DFT (LDA) predicts that cubic BiNiSe [P213, #198] has a density of states within about 0.4 eV of the Fermi level of 0.465 states/eV per atom.
optB88-vdW gives cubic La4PTe3 [Pm-3m, #221] a density of states within about 0.4 eV of the Fermi level of 0.502 states/eV per atom, a shear modulus (Hill average) of 28.10 GPa, a Young's modulus (Hill average) of 73.25 GPa, a Poisson's ratio (Hill average) of 0.303, a longitudinal speed of sound in a polycrystal of 4.037 km/s and a transverse speed of sound in a polycrystal of 2.144 km/s.
DFT (LDA) predicts that Mg2AgRh [Fm-3m] has a density of states within about 0.4 eV of the Fermi level of 0.370 states/eV per atom, a highest zone-centre vibration of the computed cell of 301.3 cm⁻¹ and an energy of mixing from MgRh and MgAg in the Pm-3m structure of -27.03 meV/atom.
DFT (LDA) predicts that B2 ruthenium aluminide [Pm-3m, #221] has a density of states within about 0.4 eV of the Fermi level of 0.749 states/eV per atom.
DFT-PBEsol predicts that Sc2AlIn5 [I4/mmm] has a density of states within about 0.4 eV of the Fermi level of 0.441 states/eV per atom, a shear modulus (Hill average) of 33.37 GPa, a Young's modulus (Hill average) of 86.31 GPa, a highest zone-centre vibration of the computed cell of 221.7 cm⁻¹, an energy of mixing from ScAl3 and ScIn3 in the Pm-3m structure of 31.68 meV/atom and a Poisson's ratio (Hill average) of 0.293.
DFT (LDA) gives tetragonal Ti3HfH8 [I4/mmm, #139] a density of states within about 0.4 eV of the Fermi level of 0.417 states/eV per atom and an energy of mixing from TiH2 and HfH2 in the I4/mmm structure of 6.737 meV/atom.
DFT-PBEsol predicts that L10 PdCu [P4/mmm, #123] (remark: doubtful) has a density of states within about 0.4 eV of the Fermi level of 0.647 states/eV per atom.
DFT-r2SCAN predicts that Mo [Im-3m] has a density of states within about 0.4 eV of the Fermi level of 0.596 states/eV per atom, a Drude plasma energy (mean over directions) of 8.671 eV and a resistivity times mean free path, ρλ (mean over directions) of 6.242 10⁻¹⁶ Ω m². Experimentally, it has a plasma energy of 7.2 eV (295 K, Drude fit). Experimentally, Mo (Im-3m) has a product of resistivity and mean free path of 6.2 10⁻¹⁶ Ω m² (film, 295 K, by Fuchs' model, Fuchs-Sondheimer fit of resistivity against thickness).
DFT (LDA) gives rock-salt hafnium monocarbide a density of states within about 0.4 eV of the Fermi level of 0.145 states/eV per atom.
WC gives Y3Mg2Tl [P-3m1] a density of states within about 0.4 eV of the Fermi level of 0.873 states/eV per atom and an energy of mixing from YTl and YMg in the Pm-3m structure of -32.51 meV/atom.
DFT (LDA) predicts that B2 AgCd has a density of states within about 0.4 eV of the Fermi level of 0.247 states/eV per atom.
DFT-PBEsol gives cubic Li3Na [Fm-3m, #225] a density of states within about 0.4 eV of the Fermi level of 0.482 states/eV per atom, a shear modulus (Hill average) of 3.75 GPa, a Young's modulus (Hill average) of 10.15 GPa, a highest zone-centre vibration of the computed cell of 272.0 cm⁻¹, an energy of mixing from Li and Na in the Im-3m structure of 44.10 meV/atom and a Poisson's ratio (Hill average) of 0.354.
revTPSS predicts that AlB2-type vanadium diboride [P6/mmm, #191] has a density of states within about 0.4 eV of the Fermi level of 0.379 states/eV per atom.
DFT (LDA) gives B1 cadmium(II) oxide a density of states within about 0.4 eV of the Fermi level of 0.269 states/eV per atom, a shear modulus (Hill average) of 51.19 GPa, a Young's modulus (Hill average) of 139.0 GPa, an elastic constant C11 of 240.2 GPa, an elastic constant C12 of 124.4 GPa and an elastic constant C44 of 47.17 GPa.
DFT-PBE gives TaMo [Pm-3m] (1 + 1 superlattice) a density of states within about 0.4 eV of the Fermi level of 0.701 states/eV per atom.
DFT-PBEsol gives rhombohedral Ti2TaB6 [R-3m, #166] a density of states within about 0.4 eV of the Fermi level of 0.212 states/eV per atom, a shear modulus (Hill average) of 261.2 GPa, a Young's modulus (Hill average) of 600.4 GPa, a highest zone-centre vibration of the computed cell of 898.0 cm⁻¹, an energy of mixing from TiB2 and TaB2 in the P6/mmm structure of -36.62 meV/atom and a Poisson's ratio (Hill average) of 0.149.
DFT-PBE gives CoNi3Al4 [Im-3m] a density of states within about 0.4 eV of the Fermi level of 0.474 states/eV per atom, a spin polarisation near the Fermi level of -13.95 % and a largest spin moment on one atom of 0.781 μB.
DFT (LDA) gives rock-salt ScN [Fm-3m] a density of states within about 0.4 eV of the Fermi level of 0.044 states/eV per atom.
WC predicts that simple cubic Bi [Pm-3m] (remark: doubtful) has a density of states within about 0.4 eV of the Fermi level of 0.608 states/eV per atom.
DFT-PBEsol gives cubic Cd3CaO4 [Pm-3m, #221] (remark: doubtful) a density of states within about 0.4 eV of the Fermi level of 0.029 states/eV per atom.
DFT-PBEsol predicts that rock-salt LaP [Fm-3m] has a density of states within about 0.4 eV of the Fermi level of 0.212 states/eV per atom, a shear modulus (Hill average) of 46.27 GPa, a Young's modulus (Hill average) of 115.9 GPa, an elastic constant C11 of 181.1 GPa, an elastic constant C12 of 26.71 GPa and an elastic constant C44 of 32.41 GPa.
DFT-PBE predicts that fluorite-type CoSi2 [Fm-3m] has a density of states within about 0.4 eV of the Fermi level of 0.342 states/eV per atom.
DFT-PBEsol predicts that tetragonal HgCdY2 [P4/mmm, #123] has a density of states within about 0.4 eV of the Fermi level of 0.953 states/eV per atom, a shear modulus (Hill average) of 27.90 GPa, a Young's modulus (Hill average) of 73.79 GPa, a highest zone-centre vibration of the computed cell of 171.6 cm⁻¹, an energy of mixing from YCd and YHg in the Pm-3m structure of 2.345 meV/atom and a Poisson's ratio (Hill average) of 0.322.
DFT-PBEsol predicts that face-centered cubic iridium has a density of states within about 0.4 eV of the Fermi level of 0.943 states/eV per atom, a shear modulus (Hill average) of 243.1 GPa, a Young's modulus (Hill average) of 604.2 GPa, an elastic constant C11 of 649.1 GPa, an elastic constant C12 of 262.4 GPa and an elastic constant C44 of 283.3 GPa. Measurements on it find a shear modulus of 200 GPa, a Young's modulus of 538 GPa (fcc, 298 K), a C11 of 580 GPa (fcc, 298 K), a C12 of 242 GPa (fcc, 298 K) and a C44 of 256 GPa (single crystal, 300 K).